At the r²SCAN+D3(BJ) level, trigonal AlB₃N₂P₂ (space group P3m1, trigonal) (+1.2% biaxial strain in the (0001) plane) shows a strain normal to the (0001) plane of -0.103 %.

According to PBE0@PBE, tetragonal ordered HfSn₀.₅Si₀.₅O₄ (space group I4̄m2, tetragonal) (+3% biaxial strain in the (100) plane) has a calculated smallest direct gap of 5.605 eV.

According to mBJ, trigonal ordered Si₀.₅Ge₀.₅ (space group P3m1, trigonal) (+0.75% biaxial strain in the (0001) plane) has a calculated band gap of 1.1 eV. Measurements on Si0.5Ge0.5 (alloy, amorphous) find an optical gap of 1.43 eV (film, hydrogenated a-Si,Ge:H, about 50 at.% Ge, magnetron sputtered, Tauc plot).

According to DFT-r2SCAN, tetragonal Hf₃NbO₈ (space group P4̄m2, tetragonal) (-0.8% biaxial strain in the (110) plane) has an energy relative to the unstrained cell of 2.101 meV/atom and a mean in-plane stress, positive in tension of -3.550 GPa.

According to PW91, tetragonal Ti₄O₅ (space group I4/m, tetragonal) (at 12 GPa) has a density of states within about 0.2 eV of the Fermi level of 0.417 states/eV per atom.

According to DFT-r2SCAN, cubic CaTiO3 (space group Pm-3m) (+2% biaxial strain in the (001) plane) has a volume of 12 Å³/atom. In the lab, unstrained CaTiO3 (Pnma) shows a volume of 11.18 Å³/atom (298 K, diffraction).

According to SCAN, trigonal ScInS₃ (space group P3m1, trigonal) has a calculated smallest direct gap of 1.978 eV.

At the PET-OMAD-S (machine-learned potential) level, rhombohedral TaNb₂WGe₄ (space group R3m, rhombohedral) shows a volume of 17 Å³/atom.

At the DFT-PBEsol level, Sc6GaAlC2 (space group P4/mmm) shows a lattice constant a of 4.451 Å, a lattice constant c of 8.903 Å, a density of 3.676 g/cm³ and a mean distance to the nearest neighbour of 2.407 Å.

According to DFT-r2SCAN, orthorhombic Pb₂Si (space group Imm2, orthorhombic) has a volume of 34 Å³/atom.

According to rSCAN, monoclinic YInSi₂O₇ (space group C2, monoclinic) has a hole mass (harmonic mean over directions) of 2.480 m_e.

At the DFT-PBEsol level, tetragonal CoNiAl₂ (space group P4/mmm, tetragonal) (at 4.5 GPa) shows a change in volume of -2.324 %.